crystal  symmetry  case  method  remark  result  experiment
La2ZnCrO6  R-3  -  PBEsol  -  largest spin moment on one atom 1.685 μB  -
Ag2MnCl5  P1  -  r²SCAN  -  largest spin moment on one atom 3.756 μB  -
SrV3O7  Pmmn  -  rMGGAC  -  largest spin moment on one atom 1.041 μB  -
MgMnVP2O8F2  P-1  -  vdW-DF-cx  -  largest spin moment on one atom 4.036 μB  -
Al4CO4  Cmc21  Nb substituting for Al (site 3 of 3), 6.25% Nb  TM  doubtful: differences from other cells or methods may come from unequal k-meshes, smearings or other settings  largest spin moment on one atom 1.199 μB  -
Cs2NaFeCl6  I4/mmm  -  r2SCAN+rVV10  -  largest spin moment on one atom 4.066 μB  Cs2NaFeCl6 (Fm-3m): ordered moment = 3.4 μB (for Fe, 1.5 K, neutron powder diffraction)
argutite (GeO2)  -  point defect Ta_{Ge}, 1 in 8  r²SCAN  doubtful: differences from other cells or methods may come from unequal k-meshes, smearings or other settings  largest spin moment on one atom 0.419 μB  -
Cr2Te2BrI  Pmm2  freestanding sheet, 2 layers  HISS  -  largest spin moment on one atom 3.393 μB  -
Al2V2O7  C2/c  -  r²SCAN  -  largest spin moment on one atom 1.033 μB  -
cubic RbNiF3  -  -  r2SCAN+rVV10  -  largest spin moment on one atom 1.722 μB  -
RbGd2CuS4  Cmcm  -  r²SCAN  -  largest spin moment on one atom 6.988 μB  -
HgZn2Se2Te  P3m1  point defect Fe_{Zn} (next to 4 Se), 1 in 8  r2SCAN+rVV10  -  largest spin moment on one atom 3.441 μB  -
CrTi2ZrN4  P4/mmm  point defect V_{Zr}^{0}, 32-atom cell  HSE12s  -  largest spin moment on one atom 2.760 μB  -
zircon-type DyVO4(110) surface  -  5.0 Å film  HSEsol  -  largest spin moment on one atom 4.917 μB  -
K3Ta2FeO9  P-3m1  point defect V_{Ta}^{0}, 30-atom cell  r²SCAN  -  largest spin moment on one atom 2.238 μB  -
Zr6Si2O15F  P1  close pair  r²SCAN  -  largest spin moment on one atom 0.423 μB; interaction energy of the pair (negative for attraction) 0.039 eV  -
half-Heusler TbPtSb  -  -  HSE06  -  largest spin moment on one atom 6.032 μB  -
Cs2NpBr6  Fm-3m  -  r²SCAN  -  largest spin moment on one atom 3.153 μB  -
inverse Heusler Mn2CoAl  F-43m  -  SOGGA  doubtful  largest spin moment on one atom 2.443 μB  -
MnS  I-4m2  -  optB86b-vdW+U  -  largest spin moment on one atom 4.442 μB  MnS (α, Fm-3m): ordered moment = 5 μB (for Mn, low temperature, neutron diffraction)
Ag2BC11F10  Cm  far pair  r2SCAN+D3(BJ)  -  largest spin moment on one atom 0.131 μB; interaction energy of the pair (negative for attraction) -0.004 eV  -
EuH2(001) surface  Pnma  10.4 Å film  PBEsol+SOC  -  largest spin moment on one atom 6.580 μB; largest orbital moment on one atom, in size 0.272 μB  -
KMoPO5Cl(100) surface  P4/nmm  6.4 Å film  r²SCAN  -  largest spin moment on one atom 0.488 μB  -
ScHfCo2(110) surface  P4/mmm  6.6 Å film  LDA  -  largest spin moment on one atom 0.003 μB  -
NbNiSi2(100) surface  P4/nmm  3.5 Å film  HISS  -  largest spin moment on one atom 0.166 μB  -
TiMnIrSn  F-43m  (110) surface, 8.7 Å film  HSE06  doubtful  largest spin moment on one atom 4.322 μB  -
KTbS2(11-20) surface  R-3m  4.0 Å film  HISS  -  largest spin moment on one atom 5.977 μB  -
Ge2OF4  Cc  point defect V_{F}^{0} (site 1 of 4), 28-atom cell  LDA  doubtful: differences from other cells or methods may come from unequal k-meshes, smearings or other settings  largest spin moment on one atom 0.329 μB  -
wolframite-type MgWO4  P2/c  point defect Re_{W}, 1 in 4  PBEsol  doubtful: two programs disagree under PBEsol  largest spin moment on one atom 0.411 μB  -
In2V2O7(110) surface  C2/m  15.4 Å film  PBEsol  -  largest spin moment on one atom 0.741 μB  -
BaCoSe2O8  R-3  -  BEEF-vdW  -  largest spin moment on one atom 2.630 μB  -
MgVO3  Cmcm  -  SOGGA  -  largest spin moment on one atom 0.993 μB  -